Calculations on tetragonal Ba₃Gd₂Se₆ [I4/mmm, tetragonal] (lattice fixed to that of Ba₃Lu₂Se₆) with HSE yield a computed VBM–CBM gap of 1.96 eV.
With HSE, we obtain for monoclinic CdMnS₂ [Cm, monoclinic] a computed VBM–CBM gap of 2.72 eV. As measured, Mn0.5Cd0.5S (alloy) has an optical gap of 2.24 eV (powder, direct-gap plot, (αhν)^2, diffuse reflectance Tauc plot).
Calculations on triclinic C₂H₆N₁₀S₂ [P1̄, triclinic] (ε_biax = +1% in the (001) plane, all other strains zero) with PBE0-1/3 yield a computed VBM–CBM gap of 4.82 eV.
With r²SCAN, we obtain for pyrite-type SiP₂ a computed VBM–CBM gap of 0.00 eV. When SiP2 (Pnma) is measured, the optical gap is 2.06 eV (5.5 K, A-exciton photoluminescence).
With HSE, we obtain for orthorhombic BaMgS₂ [Pmmn, orthorhombic] a computed VBM–CBM gap of 3.25 eV.
With vdW-DF3-opt2, we obtain for rhombohedral Rb₄CsH₅ [R3̄m, rhombohedral] a computed VBM–CBM gap of 2.54 eV.
With HSE, we obtain for monoclinic VAu₄ [C2/m, monoclinic] a computed VBM–CBM gap of 0.00 eV.
With MN15, we obtain for tetragonal Al₃PAs₂ [I4̄m2, tetragonal] a computed VBM–CBM gap of 3.24 eV.
Calculations on tetragonal Pd₅Au₂Cu [I4/mmm, tetragonal] with GGA-PBEsol yield a computed VBM–CBM gap of 0.00 eV.
Calculations on tetragonal AuNi₂VS₄ [P4̄2m, tetragonal] (lattice fixed to that of AgNi₂VS₄) with HSE (remark: doubtful) yield a computed VBM–CBM gap of 0.47 eV.
Calculations on AgNCO [Cmcm] with r²SCAN yield a computed VBM–CBM gap of 2.21 eV. As measured, it has an optical gap of 4.0 eV (optical).
Calculations on orthorhombic MgHg₃Se₄ [Pmm2, orthorhombic] with GW (G0W0 from HSE06) yield a computed VBM–CBM gap of 0.54 eV.
Calculations on cubic Cd₃SbI₃ [Pm3̄m, cubic] with WC yield a computed VBM–CBM gap of 0.00 eV.
With TASK, we obtain for In4Al3NAs6 [R3m] a computed VBM–CBM gap of 0.00 eV.
Calculations on wurtz-stannite MgCu₂SiSe₄ (ε_biax = +4.5% in the (010) plane, all other strains zero) with r²SCAN yield a computed VBM–CBM gap of 0.94 eV.
With MN12-SX, we obtain for chalcopyrite CuGaS2 [I-42d] a computed VBM–CBM gap of 2.17 eV. Experimentally, CuGaS2 (I-42d) has a band gap of 2.43 eV.